DFT results

AlCu (R-3m) / vdW-DF-cx / average volume per atom 13.5 Å3/atom; vs expt.: AlCu (C2/m): volume 14.03 Å³/atom (diffraction)
intermetallic Na3MnTlIn (C2221) / DFT-PBE / average volume per atom 27.9 Å3/atom